Simulation summary

Q: What does PBEsol give for Sr₂FeH₆ in Fm-3m?
A: The volume is 11.0 Å³ per atom.

Q: What does LDA give for SnPbSeTe in I-4m2?
A: The volume is 28.9 Å³ per atom.

Q: What does PBEsol give for ordered TaNSe₀.₅S₀.₅ in P4mm?
A: The volume is 13.1 Å³ per atom.

Task: estimate the PBEsol result for TaMoN₂ in P-3m1.
Answer: volume 10.2 Å³ per atom

Task: estimate the PET-OMat-S (machine-learned potential) result for TaVO₅ in Pmc2₁.
Answer: volume 12.4 Å³ per atom
In experiments on TaVO5 (Pnma), the volume is 16.19 Å³/atom (diffraction).

Task: estimate the PBE result for Hf₂ZrTa₃N₆ in P-62m.
Answer: volume 11.3 Å³ per atom

Task: estimate the PBE result for HfSi₂N₄ in I-42d.
Answer: volume 10.6 Å³ per atom

Task: estimate the r²SCAN result for rutile MgF₂.
Answer: volume 10.7 Å³ per atom
As measured, it has a volume of 10.88 Å³/atom (diffraction).

Q: What does SevenNet-l3i5 (machine-learned potential) give for Ca₂MgPtPd in Imm2?
A: The volume is 22.8 Å³ per atom.

Task: estimate the MACE-MPA-0 (machine-learned potential) result for InGaAlP3 in Imm2.
Answer: volume 22.7 Å³ per atom

Q: What does PET-OMAD-S (machine-learned potential) give for ordered Hf₀.₅Zr₀.₅O₂ in Pban?
A: The volume is 11.0 Å³ per atom.

Q: What does revPBE give for InSn₃ in I4/mmm?
A: The volume is 29.2 Å³ per atom.

Task: estimate the PBEsol result for HfZr3O8 in C2/m.
Answer: volume 12.6 Å³ per atom

Task: estimate the PBE result for NbW in Cmme.
Answer: volume 17.0 Å³ per atom

Q: What does PBE give for VCrPt₄ in C2/m (remark: not the ground state)?
A: The volume is 14.6 Å³ per atom.

Q: What does PBEsol give for Y₃InGa₂N₆ in Cm?
A: The volume is 12.5 Å³ per atom.

Q: What does SevenNet-l3i5 (machine-learned potential) give for tetrataenite (NiFe)?
A: The volume is 11.3 Å³ per atom.
As measured, it has a volume of 11.49 Å³/atom (diffraction).

Task: estimate the PET-MAD-S 1.6 (machine-learned potential) result for LN-type ZnTiO₃.
Answer: volume 10.3 Å³ per atom

Task: estimate the r²SCAN result for Mo₂CuNiAl₈ in P4/mmm.
Answer: volume 17.3 Å³ per atom

Q: What does PBE give for LaIrGe₃ in I4mm?
A: The volume is 20.3 Å³ per atom.

Q: What does PET-MAD-S 1.6 (machine-learned potential) give for InGaS₃ in R32?
A: The volume is 20.2 Å³ per atom.

Task: estimate the PBEsol result for TiGa₃O₆ in R3.
Answer: volume 10.0 Å³ per atom

Q: What does SCAN give for Sn3Si2Ge3 in Cm?
A: The volume is 26.4 Å³ per atom.

Task: estimate the PBEsol result for normal spinel MgAl₂O₄.
Answer: volume 9.5 Å³ per atom
Measurements on MgAl2O4 (Fd-3m) find a volume of 9.87 Å³/atom (diffraction).